Simulation summary

Ni3Al4 (C2/m) / LDA / density of states within about 0.2 eV of the Fermi level: 0.487 states/eV per atom
In2Ga2Se3Te (R3m), neutral Te-on-Se antisite (site 3 of 3), 32-atom cell, from the pure elements / r2SCAN+rVV10 / defect formation energy: 0.38 eV
Sc6NiTe2 (P31m), bromine-on-tellurium substitution, 1 in 6 / r²SCAN / density of states within about 0.4 eV of the Fermi level: 0.950 states/eV per atom
ZrNbCN (P4/mmm), neutral vacant carbon site, under +3.6% of biaxial strain in the (001) plane (on the ordered crystal's own axes), 32-atom cell, from the pure elements / GGA-PBEsol / defect formation energy: 0.01 eV
TiO2 (Pnma), (010)-oriented surface, 7.5 Å film / Buckingham (force field) (remark: doubtful) / surface energy: 0.89 J/m2; vs measured: TiO2 (rutile, P42/mnm): mean surface energy = 2.2 J/m² (surface enthalpy)
HfZrS4 (P2/m), sheet, 2 layers / PBE+D3(BJ) / ionization energy: 6.35 eV
Ge3SSeTe, indium-on-germanium substitution (next to 3 Se) in a sheet, 1 in 12 / PET-MAD-S 1.6 (machine-learned potential) (remark: doubtful: it includes the strain energy of another functional's geometry) / substitution energy: -0.88 eV
Y2In2AlN5 (Imm2) / SevenNet-l3i5 (machine-learned potential) / volume: 13.0 Å³/atom
PtPdGeSi (P21/m), (010) surface, 5.4 Å film / r²SCAN / work function: 4.71 eV
β-HgS (F-43m) / LDA / volume: 24.8 Å³/atom; vs measured: volume = 25.05 Å³/atom (diffraction)
TaAl3 (Cmmm), tungsten-on-tantalum substitution, 1 in 9 / SCAN (remark: doubtful: it includes the strain energy of another functional's geometry) / substitution energy: 0.70 eV
CsMgCl3 (P63/mmc), (10-10)-oriented surface, 6.2 Å film / PBE0@PBE / ionization energy: 7.63 eV
RhPt (P4/mmm), (110)-oriented surface, 9.6 Å film / GGA-PBE (remark: doubtful: it includes the strain energy of another functional's geometry) / surface energy: 2.17 J/m2
In5As4Sb (R3m) / GGA-PBEsol / lattice constant a: 4.367 Å / lattice constant c: 53.56 Å / density: 5.605 g/cm³ / mean distance to the nearest neighbour: 2.652 Å / shortest distance between two atoms: 2.626 Å
bcc Fe (Im-3m), (001)-oriented surface, 14.2 Å film / LDA / work function: 3.80 eV; vs measured: work function = 4.68 eV (bcc, single crystal, (001) face)
h-ScN (P63/mmc) / SevenNet-0 (machine-learned potential) / volume: 13.5 Å³/atom; vs measured: ScN (Fm-3m): volume = 10.94 Å³/atom (diffraction)